Calculated properties

Calculations on TaNb2N3 (space group P-6m2) with PBE (remark: doubtful) yield a density of states N(E) averaged over approximately E$_F$ ± 0.2 eV of 0.086 states/eV per atom.
With PBEsol, we obtain for L10 AuCu (space group P4/mmm) a single-crystal elastic constant C13 of 162.1 GPa, a single-crystal elastic constant C33 of 180.1 GPa, a single-crystal elastic constant C44 of 74.72 GPa, a Poisson's ratio from the Hill-averaged bulk and shear moduli of 0.397, a polycrystalline longitudinal elastic wave velocity v$_l$ of 3.812 km s⁻¹ and a polycrystalline shear wave velocity of 1.575 km s⁻¹.
Calculations on SnGeC14 (space group P-42m) with PBE yield a single-crystal elastic constant C33 of 583.6 GPa, a single-crystal elastic constant C44 of 267.6 GPa and a hole effective mass m$_h$* harmonically averaged over directions of 0.367 m0.
With MACE-MPA-0 (machine-learned potential), we obtain for CrTiN$_2$ (space group P2/m, no. 10) (+3% shear deformation between [001] and [010]) a total energy per atom referenced to zero strain of 2.987 meV per atom and a shear stress τ of 3.627 GPa.
With HSE06@PBE, we obtain for a sheet of In6TeS5 a computed E$_g$^dir of 2.800 eV.
Calculations on rhombohedral BTO (biaxially strained by +1% in the (0001) plane) with AM05 yield a volume per atom of 13.2 A^3/atom. In experiments on unstrained BaTiO3 (R3m), the volume is 12.84 Å³/atom (diffraction).
Calculations on GaZn$_2$AgO$_4$ (space group P2/m, no. 10) with PBEsol yield a volume per atom of 11.3 A^3/atom.
Calculations on BaCuF4 (space group Cmc21) (+2% uniaxial strain along [100]) with PET-OMat-S (machine-learned potential) yield a volume per atom of 15.2 A^3/atom. When unstrained BaCuF4 (Cmc21) is measured, the volume is 14.46 Å³/atom (diffraction).
With rev-vdW-DF2, we obtain for Zr$_2$Si$_3$C$_4$Ge (space group R3m, no. 160) a crystallographic density D$_x$ of 4.656 g/cm^3, a mean distance to the closest neighbouring atom of 2.011 Å, a unit-cell parameter a of 3.197 Å, a cell parameter along the c axis of 46.83 Å and an avg. 1NN shell distance (Zr site) of 2.151 Å.
With LAK, we obtain for In$_4$PAs$_3$ (space group Cm, no. 8) an E$_f$ of -0.45 eV per atom.
With LAK, we obtain for tetragonal MoMnB2 (space group I4_1md, tetragonal) a magnetic moment of 0.67 μ_B/atom.
With GW (G0W0@PBE), we obtain for rock-salt lead selenide (P = 1 GPa) a computed E$_g$^dir of 0.669 eV. Measurements on PbSe (rocksalt, Fm-3m) at ambient pressure find a smallest direct gap of 0.29 eV (300 K).
With HSE06, we obtain for wurtzite aluminum nitride (space group P6$_3$mc, no. 186) a computed band gap of 5.55 eV. When AlN (P63mc) is measured, the band gap is 6.28 eV (hexagonal, 0 K).
With MACE-MPA-0 (machine-learned potential), we obtain for zinc-blende gallium arsenide (+4.5% shear deformation between [110] and [001]) (remark: without LO-TO splitting) a maximum zone-center phonon frequency (no LO-TO splitting) of 251 1/cm. In experiments on unstrained GaAs (F-43m), the highest zone-centre phonon is 269.1 cm⁻¹ (polycrystal, 295 K, micro-Raman).
Calculations on Co$_4$YB$_4$ (space group P4$_2$/nmc, no. 137) with PBE yield a volume per atom of 9.7 A^3/atom.
With WC, we obtain for Ni$_6$PtCo (space group Fm$\bar{3}$m, no. 225) (remark: doubtful: it includes the strain energy of another functional's geometry) an E$_f$ of -0.01 eV per atom.
With LDA, we obtain for a 2D form of vanadium disulfide (uniaxial strain ε$_{yy}$ = +0.75%, y in-plane and ⊥ shortest lattice vector) (remark: without LO-TO splitting) a maximum zone-center phonon frequency (no LO-TO splitting) of 458 1/cm.
With LDA, we obtain for Pb$_2$Si$_3$C$_3$Sn$_2$ (space group R3m, no. 160) (remark: doubtful: it includes the strain energy of another functional's geometry) an E$_f$ of 0.39 eV per atom.
Calculations on vanadium(V) oxide (space group R$\bar{3}$m, no. 166) with PBE0 yield a computed E$_g$^dir of 4.084 eV. When V2O5 (Pmmn) is measured, the smallest direct gap is 2.3 eV (powder, diffuse reflectance).
With WC, we obtain for ZnCdS$_2$ (space group R3m, no. 160) an E$_f$ of -0.70 eV per atom.
Calculations on Hf3GeO8 (space group P2/m) with PBE yield a crystallographic density D$_x$ of 8.426 g/cm^3, a mean distance to the closest neighbouring atom of 2.018 Å, a unit-cell parameter a of 4.774 Å, a b-axis length of 3.177 Å, a cell parameter along the c axis of 9.566 Å and a conventional unit-cell parameter β of 90.91 degrees.
With PBE, we obtain for magnesium titanate (space group I4/mcm, no. 140) a computed E$_g$^dir of 2.266 eV. Experimentally, MgTiO3 (geikielite, R-3) has a band gap of 3.7 eV.
With PBEsol, we obtain for FeCo (space group R$\bar{3}$m, no. 166) a volume per atom of 10.7 A^3/atom. In the lab, FeCo (Pm-3m) shows a volume of 11.66 Å³/atom (diffraction).
Calculations on SiGe (space group Cm, no. 8) with r2SCAN yield a frequency of the lowest Γ-point optical mode (negative values denote imaginary frequencies) of 66.21 1/cm.